Computed values

When BaGaSi (Pmmm) is calculated with DFT-HSE06, the average DOS within approximately ±0.2 eV of the Fermi level is 0.358 states/eV per atom. Measurements on SrRuO3 (Pnma) find an ordered moment of 1.4 μB (for Ru, at a low temperature, by neutron diffraction, on a powder). When tetragonal perovskite SRO (I4/mcm, No. 140) (+1% biaxial strain in the (110) plane) is calculated with TASK, the average DOS within approximately ±0.2 eV of the Fermi level is 0.274 states/eV per atom, the electron spin polarization in an energy window around E$_{F}$ is -69.04 % and the largest on-site spin moment is 1.604 μB. When ordered Hf$_{0.5}$Zr$_{0.5}$RuSb (P$\bar{4}$m2, No. 115) (+2.4% uniaxial strain along [110]) is calculated with DFT-r2SCAN, the average DOS within approximately ±0.2 eV of the Fermi level is 1.255 states/eV per atom, the E(ε) − E(0) is 5.670 meV atom⁻¹ and the uniaxial normal stress (compression negative) is 3.555 GPa. We ran HISS on SrCa$_{2}$LaRu (P4/mmm, No. 123) and found that its average DOS within approximately ±0.2 eV of the Fermi level is 0.757 states/eV per atom. We ran DFT-HSE06 on Pt$_{3}$Al (P$\bar{6}$m2, No. 187) (on the lattice of Au3Al) and found that its average DOS within approximately ±0.2 eV of the Fermi level is 0.397 states/eV per atom. We ran AM05 on Y$_{3}$Mg (Pm$\bar{3}$m, No. 221) and found that its average DOS within approximately ±0.2 eV of the Fermi level is 1.671 states/eV per atom and its Fermi velocity averaged over the Fermi surface is 2.090 10⁵ m/s. We ran WC on CaAuSb (P6$_{3}$mc, No. 186) and found that its average DOS within approximately ±0.2 eV of the Fermi level is 0.060 states/eV per atom. We ran DFT-r2SCAN on MgAg2Al2 (C2/m) (at 3 GPa) and found that its average DOS within approximately ±0.2 eV of the Fermi level is 0.239 states/eV per atom. We ran DFT-HSE06 on Pd$_{2}$AuCu (P4/mmm, No. 123) and found that its average DOS within approximately ±0.2 eV of the Fermi level is 0.335 states/eV per atom and its Fermi velocity averaged over the Fermi surface is 8.175 10⁵ m/s. When Au2ZnSb (R3m) is calculated with rev-vdW-DF2, the average DOS within approximately ±0.2 eV of the Fermi level is 0.368 states/eV per atom and the Fermi velocity averaged over the Fermi surface is 8.776 10⁵ m/s. When MgYAlSn2 (P3m1) (on the lattice of MgYAlGe2) is calculated with DFT-HSE06, the average DOS within approximately ±0.2 eV of the Fermi level is 0.147 states/eV per atom. When Zr$_{2}$PdPt$_{3}$Al$_{2}$ (P3m1, No. 156) is calculated with r²SCAN+SOC, the average DOS within approximately ±0.2 eV of the Fermi level is 0.521 states/eV per atom. We ran TPSS on Zn$_{2}$PbO$_{4}$ (Cmmm, No. 65) and found that its average DOS within approximately ±0.2 eV of the Fermi level is 0.127 states/eV per atom. We ran r²SCAN+rVV10 on ordered Co$_{2}$Hf$_{0.5}$Ti$_{0.5}$Si$_{2}$ (Cmmm, No. 65) and found that its average DOS within approximately ±0.2 eV of the Fermi level is 0.455 states/eV per atom. We ran mTASK on In$_{5}$N$_{3}$As$_{2}$ (R3m, No. 160) and found that its average DOS within approximately ±0.2 eV of the Fermi level is 0.087 states/eV per atom. When YNiCuSi$_{2}$ (I$\bar{4}$m2, No. 119) is calculated with BLYP, the average DOS within approximately ±0.2 eV of the Fermi level is 0.404 states/eV per atom. When TaCu$_{2}$In (Fm$\bar{3}$m, No. 225) is calculated with vdW-DF3-opt1, the average DOS within approximately ±0.2 eV of the Fermi level is 0.499 states/eV per atom and the Fermi velocity averaged over the Fermi surface is 3.534 10⁵ m/s. When HfTiNS (R3m, No. 160) is calculated with r²SCAN+rVV10, the average DOS within approximately ±0.2 eV of the Fermi level is 0.614 states/eV per atom, the Fermi velocity averaged over the Fermi surface is 4.098 10⁵ m/s, the isotropically averaged Drude plasma energy is 5.046 eV, the Drude plasma frequency for light polarized in the basal plane is 4.949 eV, the free-carrier plasma energy in the c direction is 5.233 eV and the ρ$_{0λ}$ averaged over transport directions is 9.288 10⁻¹⁶ Ω m². When Pt$_{3}$Pd$_{3}$Ge$_{2}$Si (P$\bar{6}$, No. 174) is calculated with DFT-HSE06, the average DOS within approximately ±0.2 eV of the Fermi level is 0.155 states/eV per atom. We ran AM05 on ZnRhF$_{6}$ (R$\bar{3}$, No. 148) (+2.4% biaxial strain in the (0001) plane) and found that its average DOS within approximately ±0.2 eV of the Fermi level is 0.852 states/eV per atom, its electron spin polarization in an energy window around E$_{F}$ is -93.12 % and its largest on-site spin moment is 0.652 μB. We ran r²SCAN+SOC on VRu2Zn (P4/mmm) (at 4 GPa) and found that its average DOS within approximately ±0.2 eV of the Fermi level is 0.630 states/eV per atom and its Fermi velocity averaged over the Fermi surface is 3.674 10⁵ m/s. We ran DFT-r2SCAN on ordered Sn$_{0.25}$Si$_{0.25}$Ge$_{0.5}$ (Fmm2, No. 42) (+4.5% biaxial strain in the (010) plane, other dimensions held) and found that its average DOS within approximately ±0.2 eV of the Fermi level is 0.051 states/eV per atom, its E(ε) − E(0) is 43.20 meV atom⁻¹ and its average in-plane stress (σ$_{xx}$ + σ$_{yy}$)/2 (tensile > 0) is 5.356 GPa. We ran TM on Hf2ZrNbN4 (P-6m2) and found that its average DOS within approximately ±0.2 eV of the Fermi level is 0.359 states/eV per atom. We ran HSE12s+SOC on Mg$_{4}$PdIn (I422, No. 97) and found that its average DOS within approximately ±0.2 eV of the Fermi level is 0.290 states/eV per atom. When CuAl$_{2}$Se$_{4}$ (I$\bar{4}$2m, No. 121) is calculated with DFT (LDA), the average DOS within approximately ±0.2 eV of the Fermi level is 0.568 states/eV per atom. We ran HSEsol on BaCuGaGe$_{2}$ (I$\bar{4}$m2, No. 119) and found that its average DOS within approximately ±0.2 eV of the Fermi level is 0.204 states/eV per atom. When L12 PtPd$_{3}$ (-3% biaxial strain in the (001) plane) is calculated with optB86b-vdW, the average DOS within approximately ±0.2 eV of the Fermi level is 1.845 states/eV per atom, the E(ε) − E(0) is 18.09 meV atom⁻¹ and the average in-plane stress (σ$_{xx}$ + σ$_{yy}$)/2 (tensile > 0) is -6.793 GPa. When NbP (R3m) (on the lattice of ZrP) is calculated with rSCAN, the average DOS within approximately ±0.2 eV of the Fermi level is 0.955 states/eV per atom and the Fermi velocity averaged over the Fermi surface is 3.525 10⁵ m/s. When SnGeP2 (I-42d) is calculated with MS0, the average DOS within approximately ±0.2 eV of the Fermi level is 0.179 states/eV per atom. We ran DFT-HSE06 on TiNbSi (I4mm) and found that its average DOS within approximately ±0.2 eV of the Fermi level is 0.693 states/eV per atom and its Fermi velocity averaged over the Fermi surface is 3.181 10⁵ m/s. When CaScCu2Al2 (P-3m1) is calculated with DFT-PBEsol, the average DOS within approximately ±0.2 eV of the Fermi level is 0.485 states/eV per atom, the Hill-averaged shear modulus G$_{H}$ is 43.96 GPa, the VRH Young's modulus is 108.2 GPa, the elastic constant C$_{11}$ is 166.4 GPa, the elastic constant C$_{12}$ is 53.51 GPa and the elastic constant C$_{13}$ is 24.52 GPa. When BaY2Ag3 (P4/mmm) is calculated with r²SCAN+SOC, the average DOS within approximately ±0.2 eV of the Fermi level is 0.663 states/eV per atom.